DFT results

With HSE, we obtain for Ti5In (P-62m) (-0.5% biaxial strain in the (0001) plane) a lowest optical phonon frequency at Γ (imaginary shown as negative) of 118.7 cm⁻¹. Calculations on RbKCdO2 (I4mm, no. 107) with MACE-MPA-0 (machine-learned potential) yield an elastic stiffness constant C44 of 7.52 GPa, a VRH Poisson's ratio of 0.305, a polycrystalline longitudinal sound velocity of 3.257 km/s, a transverse elastic wave velocity in the polycrystal of 1.725 km/s and a Θ_D (elastic) of 197.5 K. With GGA-PBEsol, we obtain for Mg2ZrTi3O10 (Cm, no. 8) a K_0 of 164 GPa. With r²SCAN, we obtain for Cd4MgZnSe5Te (Cm, no. 8) (-1% biaxial strain in the (001) plane) a ΔE vs. the undeformed cell of 1.161 meV per atom and a ⟨σ_∥⟩ (tension positive) of -0.662 GPa. With r²SCAN, we obtain for CdHgZn5O7 (R3m, no. 160) (remark: without LO-TO splitting) a highest optical phonon frequency at Γ of 592 cm⁻¹. With GGA-PBEsol, we obtain for Y4AgGa (P4/mmm, no. 123) a density of states N(E) averaged over approximately E_F ± 0.2 eV of 1.282 states/eV per atom, a Hill-averaged shear modulus G_H of 28.25 GPa, a Young's modulus (Voigt–Reuss–Hill average) of 72.52 GPa, an elastic stiffness constant C11 of 83.30 GPa, an elastic stiffness constant C12 of 35.54 GPa and an elastic stiffness constant C13 of 46.91 GPa. With DFT-LDA, we obtain for TiPd5 (Cmmm, no. 65) a cell volume per atom of 14.2 Å³/atom. Calculations on La2Co4SbAs3 (Amm2, no. 38) with GGA-PBEsol yield an energy relative to the composition-weighted average of LaCo2As2 and LaCo2Sb2 in their I4/mmm forms of 9.756 meV per atom, a VRH Poisson's ratio of 0.269, a polycrystalline longitudinal sound velocity of 4.913 km/s, a transverse elastic wave velocity in the polycrystal of 2.762 km/s and a Θ_D (elastic) of 353.4 K. Calculations on Ru2PtGa4 (I4/mmm) with r²SCAN yield a density of states N(E) averaged over approximately E_F ± 0.2 eV of 0.403 states/eV per atom. Calculations on CaNiSn (P4/nmm, no. 129) with HISS yield a calculated band gap of 0.00 eV. With HSE12s, we obtain for Be2Cd2STe3 (Pmm2, no. 25) a calculated band gap of 1.93 eV. With GGA-PBEsol, we obtain for Cu2HfS3 (P21/m, no. 11) a calculated band gap of 0.38 eV. With SevenNet-l3i5 (machine-learned potential), we obtain for CuAsS (Pmn21, no. 31) a K_0 of 82 GPa. With r²SCAN+D3(BJ)-ATM, we obtain for BeZn3Te4 (P-43m) a cell volume per atom of 26.6 Å³/atom. Calculations on Ga5Al2NAs6 (R3m, no. 160) with r²SCAN (remark: without LO-TO splitting) yield a highest optical phonon frequency at Γ of 589 cm⁻¹. With HSE, we obtain for hexagonal lithium peroxide (P63/mmc, no. 194) (-1.5% uniaxial strain along [11-20]) a calculated smallest direct gap of 4.178 eV. As measured, unstrained LiO (P63/mmc) has an optical gap of 3.0 eV (powder, 295 K, UV/Vis diffuse reflectance). With DFT-LDA, we obtain for MgAg2SiS4 (I-42m, no. 121) a cell volume per atom of 20.5 Å³/atom. With MS2, we obtain for Co6Zn3Si2Ge (Cmmm, no. 65) a calculated band gap of 0.00 eV. Calculations on CoCuAl2 (Pmc21, no. 26) with GGA-PBEsol (remark: without LO-TO splitting) yield a highest optical phonon frequency at Γ of 455 cm⁻¹. Calculations on HfNbSiN (R3m, no. 160) with HSE yield a ΔE_f of -0.83 eV/atom. With HSE, we obtain for Cu5Ag3 (Amm2) (remark: without LO-TO splitting) a highest optical phonon frequency at Γ of 204 cm⁻¹. With r²SCAN+rVV10, we obtain for Hf2ZrAg (P4/mmm, no. 123) (on the lattice of Hf2NbAg) a density of states N(E) averaged over approximately E_F ± 0.2 eV of 1.048 states/eV per atom and a mean carrier speed at the Fermi energy of 3.824 10⁵ m/s. With r²SCAN+D3(BJ)-ATM, we obtain for Mg4TaNbN6 (C2, no. 5) (remark: doubtful: the cell and its end members may not have kept one structure) an energy relative to the composition-weighted average of Mg2TaN3 and Mg2NbN3 in their C2/m forms of 0.393 meV per atom. Calculations on NbIn3 (Fmmm) with PET-OMat-S (machine-learned potential) yield a max. Γ phonon freq. (computed cell) of 176.7 cm⁻¹.